DFT results

compound & space group & case & functional & remark & result & measured \\
\hline
Bi$_4$Sb$_2$Se$_3$ & P-3m1 & - & rVV10 & - & elastic tensor component C$_{13}$ 29.14 GPa; elastic tensor component C$_{33}$ 54.44 GPa; elastic tensor component C$_{44}$ 32.51 GPa; Poisson's ratio from the Hill-averaged bulk and shear moduli 0.252 & - \\
PbGeSi & P-1 & - & DFT-PBEsol & - & atomic volume 27 Å³ per atom & - \\
AlBP$_2$ & Pmn2$_1$ & +2.25% axial strain in the [100] direction & DFT-r2SCAN & - & maximum first-shell B–neighbour separation r$_{max}$ 2.113 Å; avg. transverse strain ε$_T$ -0.295 % & - \\
Y$_2$Cu$_2$Te & P-6m2 & - & DFT-PBEsol & - & density of states within about 0.2 eV of the Fermi energy 0.623 states/eV per atom; G$_{Hill}$ 22.29 GPa; modulus of elasticity (Hill average) 61.07 GPa; elastic tensor component C$_{11}$ 116.4 GPa; elastic tensor component C$_{12}$ 67.50 GPa; elastic tensor component C$_{13}$ 54.66 GPa & - \\
Ba3SrTaNbS9 & P3m1 & - & DFT-r2SCAN & - & electron effective mass 0.40 mₑ & - \\
LuSiS & P4/nmm & - & DFT-r2SCAN & - & density of states within about 0.4 eV of the Fermi energy 0.233 states/eV per atom; frequency of the highest optical mode at Γ in the computed cell 336.2 1/cm & - \\
AuMnS$_2$ & R-3m & cell parameters taken from AuCoS$_2$ & DFT-HSE06 & doubtful: the cells may be in different spin or electronic states, so their differences needn't come from the stated change; without LO-TO splitting & highest-frequency Γ mode without LO–TO splitting 523 1/cm & - \\
AgSnSb & P3m1 & - & DFT (LDA) & - & density of states within about 0.2 eV of the Fermi energy 0.473 states/eV per atom; Fermi-surface average of v$_F$ 9.934 10⁵ m/s & - \\
Mn$_2$CoSn & F-43m & - & DFT-r2SCAN & - & atomic volume 15 Å³ per atom & - \\
RhPdZnGe & P4mm & - & DFT-r2SCAN & - & basal-plane resistivity scaling figure of merit (ρ$_{0λ}$) 10.55 10⁻¹⁶ Ω m²; ρ$_{0λ}$ along c 20.68 10⁻¹⁶ Ω m² & - \\
w-BN & P63mc & +0.5% biaxial strain in the (11-20) plane & DFT-r2SCAN & - & perpendicular strain ε$_⊥$ along the (11-20) normal -0.100 % & - \\
BaZnGe & P-6m2 & - & DFT-r2SCAN & - & atomic volume 27 Å³ per atom & BaZnGe (P63/mmc): volume 27.68 Å³/atom (diffraction) \\
Ge3C & P-3m1 & - & GFN1-xTB (tight binding) & - & atomic volume 19 Å³ per atom & - \\
4H-Ag & P63/mmc & +1.2% uniaxial strain along [11-20] & r2SCAN+D3(BJ) & - & density of states within about 0.2 eV of the Fermi energy 0.262 states/eV per atom; Fermi-surface average of v$_F$ 14.24 10⁵ m/s; strain energy per atom 0.816 meV per atom; uniaxial tensile stress (negative in compression) 1.247 GPa & - \\
Ba2AuP & R-3m & - & DFT-PBEsol & - & formation energy per atom -0.8 eV/atom & - \\
GaP$_2$ & Pa-3 & - & DFT-PBEsol & doubtful & density of states within about 0.4 eV of the Fermi energy 0.433 states/eV per atom & - \\
MoSiC$_2$ & R3m & - & DFT-PBEsol & - & atomic volume 11 Å³ per atom & - \\
YVS$_4$ & P-1 & - & BEEF-vdW & doubtful & reciprocal of the direction-averaged inverse hole effective mass 2.296 mₑ & - \\
Cd$_3$ZnTe$_3$S & Pmm2 & -2% axial strain in the [001] direction & DD-RSH-CAM+SOC & - & calculated E$_g$ (direct) 1.443 eV & - \\
La$_2$SeF$_2$Cl$_2$ & R-3m & - & DD-r2SCANH+SOC & - & calculated VBM–CBM gap 4.5 eV & - \\
Hf2AsP & R3m & - & DFT-PBEsol & - & atomic volume 18 Å³ per atom & - \\
La$_2$YAlN & P4/mmm & - & DFT (LDA) & - & bulk modulus K 81 GPa & - \\
Mg$_3$Au$_2$Cu & Cmmm & - & DFT-HSE06 & - & frequency of the lowest Γ-point optical mode (negative values denote imaginary frequencies) 41.52 1/cm & - \\
ordered GeS$_{0.2}$Se$_{0.8}$ & C2/m & - & DFT-HSE06 & - & atomic volume 22 Å³ per atom & - \\
zinc-blende BP & - & +1% axial strain in the [110] direction & r2SCAN+D3(BJ)-ATM & without LO-TO splitting & highest-frequency Γ mode without LO–TO splitting 825 1/cm & unstrained BP (zinc blende, F-43m): highest zone-centre phonon 794 cm⁻¹ (300 K, Raman scattering) \\
CsRbSr$_2$As$_2$ & P4mm & - & LAK & - & formation energy per atom -0.9 eV/atom & - \\
CH$_5$NO$_2$ & Pc & under 1 GPa pressure & r2SCAN+D3(BJ) & - & frequency of the lowest Γ-point optical mode (negative values denote imaginary frequencies) 55.49 1/cm & - \\
MgNiO2 & I41/amd & -1% biaxial strain in the (001) plane & MACE-MPA-0 (machine-learned potential) & not the ground state & frequency of the lowest Γ-point optical mode (negative values denote imaginary frequencies) 173.1 1/cm & - \\
SrCa$_2$As$_2$ & P-3m1 & -1.2% (0001) biaxial strain & optB88-vdW & - & calculated VBM–CBM gap 1.6 eV & - \\
CaCdF$_4$ & P4/mmm & (1,1) superlattice & DFT-r2SCAN & doubtful & average κ$_L$ at 300 K 4.585 W/(m·K); κ$_L$ perpendicular to c at 300 K 4.778 W/(m·K); κ$_L$ along the c axis at 300 K 4.199 W/(m·K); Tr(κ$_L$)/3 at 300 K with zero isotopic mass variance 4.600 W/(m·K) & - \\
Cd$_2$HgZnTe$_4$ & Amm2 & - & TASK & - & electron effective mass 0.10 mₑ & - \\
NbV$_2$ & Fd-3m & - & PBEsol+DMFT & - & calculated VBM–CBM gap 0.0 eV & - \\